Calculated properties

Zr4NiCu (Cmmm) by r2SCAN -> volume 19 Å³/atom
cubic TaC, (110) biaxial strain, ε = -1.6% by N12 -> density of states within about 0.2 eV of the Fermi level 0.296 states/eV per atom, mean Fermi velocity 9.766 10⁵ m/s, Drude plasma energy (mean over directions) 8.515 eV, resistivity times mean free path, ρλ (mean over directions) 6.770 10⁻¹⁶ Ω m², mean in-plane stress, positive in tension -12.28 GPa; vs measured: unstrained TaC (Fm-3m): plasma energy = 7.9 eV (fit to optical phase data)
AlSCl (C2/m) by DD-r²SCANH -> theoretical band gap 6.2 eV
CdZnGeSe4 (I-4), +2.4% strain along [100], no Poisson relaxation by PBEsol (remark: without LO-TO splitting) -> highest zone-center phonon frequency 271 cm-1
Ag2Al (I4/mmm) by optB88-vdW -> lowest optical phonon at the zone centre (negative if imaginary) 113.1 cm⁻¹
MgCd2ZnTe4 (R3m) by LDA -> formation energy -0.5 eV/atom
TiNbWAg (Pmmm), on the lattice of TiNbWRu by r2SCAN -> density of states within about 0.2 eV of the Fermi level 0.797 states/eV per atom, mean Fermi velocity 4.105 10⁵ m/s, Drude plasma energy (mean over directions) 5.378 eV, resistivity times mean free path, ρλ (mean over directions) 8.516 10⁻¹⁶ Ω m²
La3FeRu2Co6 (C2/m) by HSE06 -> formation energy -0.1 eV/atom
Sc2HfP2 (Immm) by r2SCAN -> density of states within about 0.2 eV of the Fermi level 0.582 states/eV per atom
ScAlGe (P-62m) by sX-LDA -> theoretical band gap 0.0 eV
Na4BaP2 (R-3m), same cell size and shape as Na4BaAs2 by GW (G₀W₀@HSE06) -> theoretical smallest direct gap 1.489 eV
HfW (P21/m), same cell size and shape as TiW by r2SCAN -> density of states within about 0.2 eV of the Fermi level 0.829 states/eV per atom, mean Fermi velocity 4.685 10⁵ m/s, Drude plasma energy (mean over directions) 6.412 eV, resistivity times mean free path, ρλ (mean over directions) 7.127 10⁻¹⁶ Ω m²
Cd2SeTe (R3m) by Stillinger-Weber (force field) (remark: without LO-TO splitting) -> highest zone-center phonon frequency 245 cm-1
InGa4P3As2 (R3m), [11-20] axis strained uniaxially by +1.5% by PBEsol -> energy relative to the unstrained cell 1.712 meV/atom, uniaxial stress, positive in tension 1.639 GPa
LiYRhBi (F-43m) by PBEsol -> bulk modulus 95 GPa
TiSn3S3Se5 (P3m1) by r²SCAN-L (remark: doubtful: it includes the strain energy of another functional's geometry) -> formation energy -0.6 eV/atom